Simulation summary

compound, symmetry, system, functional, remark, result, measured
CsF4Fe, P4/mmm, -, r2SCAN+U, -, volume 17 Å³ per atom, -
Cr2Cs5Nb3S10, P-6m2, -, r2SCAN+rVV10, -, formation energy -1.3 eV per atom, -
ZnGa3AsTe4, P1, -, r2SCAN meta-GGA, -, magnetic moment 0.0 μB per atom, -
CaSnZn, P63/mmc, -, HSE06 hybrid DFT, -, calculated band gap 0.0 eV, -
K2SiAs2, Ibam, -, HSEsol, -, volume 29 Å³ per atom, -
CoH7K2, P-42m, -, r2SCAN meta-GGA, -, magnetic moment 0.0 μB per atom, -
GaMgSc2Si, Pmc21, -, r2SCAN meta-GGA, -, volume 19 Å³ per atom, -
GaPd2SbZr2, R3m, -, r2SCAN meta-GGA, -, formation energy -0.8 eV per atom, -
InO6Sr2Ta, P21/m, -, HSE06 hybrid DFT, -, calculated band gap 5.2 eV, "InO6Sr2Ta (P21/c): band gap 3.84 eV (powder, diffuse reflectance)"
Li3NbO4, I-42m, spin-unpolarized, r2SCAN meta-GGA, -, shear modulus 34 GPa; Young's modulus 87 GPa, -
Ba2Ca(BO3)2, C2/m, -, HSE06 hybrid DFT, -, calculated least direct gap 6.48 eV, -
LuNbO6Sn2, R3m, -, r2SCAN meta-GGA, -, density 6.78 g/cm³; energy above competing phases 158 meV/atom; cohesive energy 5.89 eV/atom, -
LaOsP2Pt, P4/nmm, -, r2SCAN meta-GGA, -, formation energy -1.0 eV per atom, -
fergusonite CeNbO4, -, -, r2SCAN meta-GGA, -, bulk modulus 117 GPa, -
TaV2B4S, P-6m2, -, r2SCAN meta-GGA, -, formation energy -0.8 eV per atom, -
MnAl3O6, P-1, -, DFT (PBE), -, formation energy -2.6 eV per atom, -
fergusonite ErNbO4, -, -, G₀W₀@r2SCAN, 4f levels left out, least direct gap by G0W0 from r2SCAN 5.91 eV; excess of the least direct gap over the band gap by G0W0 from r2SCAN 0.15 eV, -
AgCuS, Pnma, -, DFT (PBE), -, magnetic moment 0.0 μB per atom, -
Cl10Ni2Pd3, C2/m, -, r2SCAN+U+rVV10, -, volume 21 Å³ per atom, -
La3O5Rb, R3m, -, HSE06 hybrid DFT, -, calculated least direct gap 4.66 eV, -
CrHO2, R3m, -, DFT (PBE), -, formation energy -1.6 eV per atom, Cr2O3(H2O) (phase not stated): formation enthalpy -358 kcal/mol (298 K)
CsFrI6Sn2, Fm-3m, -, r2SCAN+rVV10, -, formation energy -1.0 eV per atom, -
TlTaF6, P42/mcm, -, r2SCAN meta-GGA, -, volume 18 Å³ per atom, -
Ni3AsO6, P2/m, -, r2SCAN+U, -, volume 11 Å³ per atom, -